Computed values

film of TiN (100) on bcc W (110), fit 3 | r2SCAN+rVV10 | work of separation: 2.69 J m-2 | minimum interfacial distance: 2.16 angstrom | Φ(TiN) − Φ(W): -2.09 eV
SrTe (100)/cubic SrZrO3 (100) heterojunction | r2SCAN+rVV10 with HSE06 band edges | valence-band edge of SrTe above that of SrZrO3: 2.23 eV | conduction-band edge of SrTe above that of SrZrO3: -0.423 eV
Pm-3m ZrRh3(100) on P63/mmc NiSb(10-10) | r2SCAN+rVV10 | work of separation: 3.02 J m-2 | minimum interfacial distance: 2.52 angstrom | Φ(ZrRh3) − Φ(NiSb): 0.0688 eV
I4/mcm W2B(101) on Fm-3m NaI(100), fit 2 | r2SCAN+rVV10 with HSE06 band edges (remark: this method failed a lab check: a barrier's change between two metals on one substrate) | n-type Schottky barrier height: 1.25 eV | p-type Schottky barrier height: 3.21 eV
2D heterostructure SnSe/PtSSe | r2SCAN+rVV10 with HSE06 band edges | conduction-band edge of SnSe above that of PtSSe: 0.510 eV
Cu3NbSe4 (100)/VFeSb (100) heterojunction, fit 2 | r2SCAN+rVV10 with HSE06 band edges | valence-band edge of Cu3NbSe4 above that of VFeSb: -0.573 eV | conduction-band edge of Cu3NbSe4 above that of VFeSb: 0.130 eV
rhombohedral BaTiO3 (11-20)/InP (110) heterojunction | r2SCAN+rVV10 with HSE06 band edges | valence-band edge of BaTiO3 above that of InP: -3.19 eV | conduction-band edge of BaTiO3 above that of InP: -0.902 eV
orthorhombic Ge2 Hf1 [Cmcm] | r²SCAN | average volume per atom: 17.8 Å^3/atom; vs measured: volume = 18.03 Å³/atom (diffraction)